DFT results

According to HISS+SOC, the C4 Si1 Ta2 Zr1 (11-20) surface in P3m1 (6.7 Å thick layer) (remark: doubtful: this k-mesh is coarse for a metal) has an electron affinity of 3.27 eV.
At the DFT-PBEsol level, the Fe1 Li1 O3 (100) surface in Pnna (4.8 Å thick layer) (remark: not the ground state) shows a net magnetic moment of 0.47 μB/atom.
At the HSE06+D3 level, a 2D sheet of Hf3 S4 Se1 Te1 in Cm (1-layer-thick film) shows a mean distance to the nearest neighbour of 2.575 Å, a height between the outermost atoms of 3.341 Å, a lattice constant a of 3.698 Å and a lattice constant b of 19.17 Å.
According to DFT-r2SCAN, Au1 C2 Cu1 V4 in P-6m2 has a lattice constant a of 2.901 Å and a lattice constant c of 13.01 Å.
At the PET-OMat-S (machine-learned potential) level, Pd5Ni in P4/mmm shows a shear modulus (Hill average) of 49.52 GPa, a Young's modulus (Hill average) of 134.9 GPa, an elastic constant C11 of 241.6 GPa, an elastic constant C12 of 103.4 GPa, an elastic constant C13 of 148.3 GPa and an elastic constant C33 of 189.2 GPa.
According to MS0, the Ru1 Sn2 Y1 (001) surface in Cmcm (11.0 Å thick layer) has a computed band gap of 0.00 eV.
According to DFT-HSE06, the Ag2 Cr1 F8 Ga1 (010) surface in Cmmm (7.6 Å thick layer) has a computed band gap of 4.20 eV.
According to PET-OMAD-S (machine-learned potential), a neutral missing Pd atom (next to 4 Mg, 6 Pd and 4 Sc) in Mg1 Pd3 Sc2 in P4/mmm (24-atom supercell, referenced to the pure elements) has a formation energy of 1.97 eV.
According to DFT-r2SCAN, a neutral missing Cu atom (next to 2 Cu) in Cu3 La3 Pd1 in Imm2 (35-atom supercell) has a largest shift of a host atom of 0.074 Å.
According to DFT-HSE06, Al1 La5 Zn4 in P4/mmm (remark: doubtful: it includes the strain energy of another functional's geometry) has a formation energy of -0.35 eV/atom.
At the PET-OMAD-S (machine-learned potential) level, As1 Ba2 P2 Sb3 in P1 shows a shear modulus (Hill average) of 18.17 GPa, a Young's modulus (Hill average) of 46.55 GPa, a highest zone-centre vibration of the computed cell of 416.9 cm⁻¹, an energy of mixing from BaAs2P and BaSb2P in the C2/m structure of 8.992 meV/atom, a Poisson's ratio (Hill average) of 0.281 and a longitudinal speed of sound in a polycrystal of 3.322 km/s.
At the r2SCAN+SOC level, a neutral Hf self-interstitial in Hf1 Sc14 Ti1 in Amm2 (32-atom supercell) shows a density of states within about 0.4 eV of the Fermi level of 1.377 states/eV per atom.
According to DFT-PBEsol, a Cl-for-S substitution in S4 Ti5 in I4/m (1/12 substitution) has a substitution energy of 1.14 eV.
At the DFT-HSE06 level, PdSeO3 in P21/m shows a computed band gap of 2.83 eV. In the lab, PdSeO3 (P21/m) shows an optical gap of 2.71 eV (nanostructure, 2 layers, UV-vis absorption).
According to DFT-r2SCAN, the Mo4 Ta1 Ti1 (010) surface in Cmmm (4.8 Å thick layer) (remark: doubtful) has a density of states within about 0.2 eV of the Fermi level of 1.844 states/eV per atom.
At the DFT-HSE06 level, a Cd-for-Zn substitution (site 1 of 4) in Mg1 O8 Zn7 in C2/m (1/21 substitution) shows a substitution energy of 1.29 eV.
According to GLLB-SC, Ca1 H4 Pt1 in Immm has a hole mass (harmonic mean over directions) of 0.779 m_e.
At the PET-MAD-S 1.6+D3(BJ) (machine-learned potential) level, K1 Na1 Pb4 Rb2 Sb4 in Cm shows a volume of 36.8 Å³/atom.
At the r2SCAN+SOC level, a Ca-for-Mg substitution (site 3 of 3) in Mg5 Y3 in Cmmm (1/20 substitution) shows a density of states within about 0.4 eV of the Fermi level of 0.786 states/eV per atom.
According to DFT-HSE06, the Fe3 Pt1 (100) surface in I4/mmm (9.1 Å thick layer) (remark: doubtful: it includes the strain energy of another functional's geometry) has a surface energy of 1.85 J/m2.
At the DFT-r2SCAN level, the Co3 Fe2 Pt5 (110) surface in P4/mmm (5.7 Å thick layer) shows a work function of 5.00 eV.
According to vdW-DF, S substituting for B in YRh3B2 in P6/mmm (1 in 12) has a density of states within about 0.4 eV of the Fermi level of 0.368 states/eV per atom.
At the DFT-r2SCAN level, Au4 La1 Sb1 in F-43m shows a lattice constant a of 8.051 Å.
At the v2-sregTM level, a neutral Sn-on-Zr antisite (site 2 of 2) in Zr2Sn in Pnma (24-atom cell) shows a density of states within about 0.4 eV of the Fermi level of 0.773 states/eV per atom.
According to PBEsol+DMFT, Ga1 In1 Mn1 in Amm2 has a largest lasting moment of a d shell in the paramagnet of 1.820 μB, a largest instantaneous moment of a d shell of 2.579 μB and a mass enhancement of the quasiparticles of 4.160.
According to DFT-PBEsol, a neutral missing I atom in I1 Pt1 Sr2 in P21/m (32-atom supercell) has a density of states within about 0.4 eV of the Fermi level of 0.444 states/eV per atom.
At the DFT-PBEsol level, a neutral missing La atom in La1 Mn1 P2 Ru1 in I-4m2 (25-atom supercell, referenced to the pure elements) shows a formation energy of 4.22 eV.
At the DFT-HSE06 level, the Ge2 La1 Mg1 Rh1 (100) surface in I-4m2 (10.4 Å thick layer) shows a density of states within about 0.2 eV of the Fermi level of 0.451 states/eV per atom.
According to DFT-r2SCAN, Al3 Sb3 Ti10 in P-62m has a density of states within about 0.4 eV of the Fermi level of 0.778 states/eV per atom.
According to DFT-PBEsol, a Si-for-Ge substitution (site 1 of 2) in Ge2 O8 Ti1 Zr1 in P2 (1/4 substitution) has a substitution energy of -2.96 eV.
According to DFT-PBEsol, the (110) surface of CuZnAs in F-43m (6.1 Å film) has a surface energy of 0.93 J/m2.
At the DFT-HSE06 level, the Au1 Ca1 In1 (100) surface in Pnma (14.6 Å thick layer) (remark: doubtful: it includes the strain energy of another functional's geometry) shows a surface energy of 0.88 J/m2.